DFT results

| Crystal | Space group | Theory | Calculated VBM–CBM gap [eV] | experiment |
|---|---|---|---|---|
| CaCu3Al2 | P6/mmm | DFT (r2SCAN) | 0.00 | - |
| AuZn3 | P63/mmc | DFT (r2SCAN) | 0.00 | AuZn3 (primitive cubic, Pm-3n): band gap 0 eV (a metal, no gap) |
| AlRuO4 | P21/c | hybrid DFT (HSE06) | 1.76 | - |
| orthorhombic Sr2Ga2F10·H2O | Cmce, orthorhombic | DD-r²SCANH with spin-orbit coupling | 11.61 | - |
| trigonal IrNaSe2 | P-3m1, trigonal | r²SCAN+rVV10 | 1.10 | - |
| AgPN2 | I-42d | hybrid DFT (HSE06) | 3.38 | - |
| rhombohedral SbSiTe3 | R-3, rhombohedral | hybrid DFT (HSE06) | 0.96 | band gap 0.6 eV (powder, optical absorption edge) |
| trigonal ClHOTh | P-3m1, trigonal | HSE06+D3 | 4.32 | - |
| monoclinic AlAsGa2Te3 | Pc, monoclinic | hybrid DFT (HSE06) | 1.07 | - |
| cubic Ca2Fe2O7 | Fd-3m, cubic | DFT (r2SCAN) | 0.00 | - |
| monoclinic B6F2O11Sr3 | P2_1, monoclinic | an optimally tuned hybrid with spin-orbit coupling | 9.20 | - |
| Al2Se3 | Cc | DD-RSH-CAM with spin-orbit coupling | 3.48 | band gap 3.1 eV |
| monoclinic K3LaO8P2 | P2_1/m, monoclinic | hybrid DFT (HSE06) | 6.83 | - |
| Ca2SbH | P4/nmm | HSE06 with spin-orbit coupling | 0.91 | - |
| OZn | - | r²SCANh | 2.15 | band gap 3.4 eV (298 K) |
| UFeIr2 | P4/mmm | DFT (r2SCAN) | 0.00 | - |